C14 Laves phase TiCr$_2$, -3% (0001) biaxial strain by DFT-HSE06 → volume 12.6 Å³ per atom [experimental value: unstrained TiCr2 (P63/mmc): volume 14.05 Å³/atom (diffraction)]
PbCdSn2S4 (space group P2/m) by PET-OMAD-S (machine-learned potential) → volume 23.2 Å³ per atom
AgAu3Al4O8 (space group Imm2) by MACE-MPA-0 (machine-learned potential) → volume 11.5 Å³ per atom
GaB4P4Sb (space group Imm2) by vdW-DF3-opt2 → volume 14.5 Å³ per atom
Pt-Ni-Cu compound Pt$_3$Ni$_4$Cu (space group I4/mmm, #139), at 15 gigapascals by PET-OMat-S (machine-learned potential) → volume 12.1 Å³ per atom
CuZnHgBS$_4$ (space group I-4, #82) by DFT-r2SCAN → volume 17.8 Å³ per atom
Co-Pt compound CoPt$_7$ (space group I4/mmm, #139) by SevenNet-0 (machine-learned potential) → volume 15.3 Å³ per atom
hafnium zirconium oxide (HfZr$_3$O$_8$) (space group P1, #1) by DFT-PBEsol → volume 11.1 Å³ per atom
strontium copper palladium phosphide (Sr$_2$CuPd$_3$P$_4$) (space group P-4m2, #115), -3% (001) biaxial strain by DFT-PBEsol → volume 17.1 Å³ per atom
barium magnesium oxide (BaMgO$_2$) (space group P4/mmm, #123) by r2SCAN+rVV10 → volume 16.6 Å³ per atom
hafnium niobium oxide (Hf$_3$NbO$_8$) (space group P-4m2, #115), -1.5% (001) biaxial strain by PET-OMat-S (machine-learned potential) → volume 10.9 Å³ per atom
B$_5$P$_2$AsSb$_2$ (space group R3m, #160) by DFT-PBEsol → volume 14.5 Å³ per atom